{"compound": "CsNa2Sb", "space_group": "#225", "method": "OFR2", "reciprocal of the direction-averaged inverse hole effective mass [m_0]": 0.275}
{"compound": "cubic CsPbBr3", "space_group": "Pm-3m", "system": "-0.5% uniaxial strain along [110]", "method": "LDA", "reciprocal of the direction-averaged inverse hole effective mass [m_0]": 0.105, "E_strained − E_unstrained [meV atom⁻¹]": 0.046, "σ_uniaxial (tensile > 0) [GPa]": -0.063, "lab value": "unstrained CsPbBr3 (Pnma): hole mass = 0.26 m_e (angle-resolved photoelectron spectroscopy)"}
{"compound": "Na2ScSbSe2S2", "space_group": "#10", "method": "PBEsol", "reciprocal of the direction-averaged inverse hole effective mass [m_0]": 0.335}
{"compound": "InAlWO6", "space_group": "#163", "method": "PBEsol", "reciprocal of the direction-averaged inverse hole effective mass [m_0]": 1.743}
{"compound": "ilmenite cadmium metastannate", "space_group": "#148", "system": "+2.4% [1-100] uniaxial strain, lateral dimensions fixed", "method": "r2SCAN+D3(BJ)-ATM", "remark": "doubtful", "reciprocal of the direction-averaged inverse hole effective mass [m_0]": 3.006}
{"compound": "GeBi6Te10", "space_group": "#166", "method": "rev-vdW-DF2", "reciprocal of the direction-averaged inverse hole effective mass [m_0]": 0.092}
{"compound": "silicon monotelluride", "space_group": "#36", "system": "[001] axis strained uniaxially by -0.75%", "method": "rev-vdW-DF2", "remark": "doubtful", "reciprocal of the direction-averaged inverse hole effective mass [m_0]": 0.426}
{"compound": "Sr2Ca2Sb2Se", "space_group": "#139", "system": "in the Sr2Ca2Sb2S lattice", "method": "rSCAN", "reciprocal of the direction-averaged inverse hole effective mass [m_0]": 0.399}
{"compound": "Li2YScSe4", "space_group": "#10", "method": "LDA", "reciprocal of the direction-averaged inverse hole effective mass [m_0]": 0.516, "VRH shear modulus G [GPa]": 35.42, "aggregate Young's modulus Y (VRH) [GPa]": 87.44, "ν_VRH": 0.234, "longitudinal sound velocity v_l (polycrystalline) [km s⁻¹]": 4.644}
{"compound": "K4Li2AlGaP4", "space_group": "#23", "method": "PBEsol", "remark": "doubtful", "reciprocal of the direction-averaged inverse hole effective mass [m_0]": 1.648}
{"compound": "elpasolite cesium sodium scandium chloride", "method": "PBEsol+SOC", "remark": "doubtful", "reciprocal of the direction-averaged inverse hole effective mass [m_0]": 1.681}
{"compound": "Bi2ScSbTe6", "space_group": "#6", "method": "LDA", "reciprocal of the direction-averaged inverse hole effective mass [m_0]": 0.123}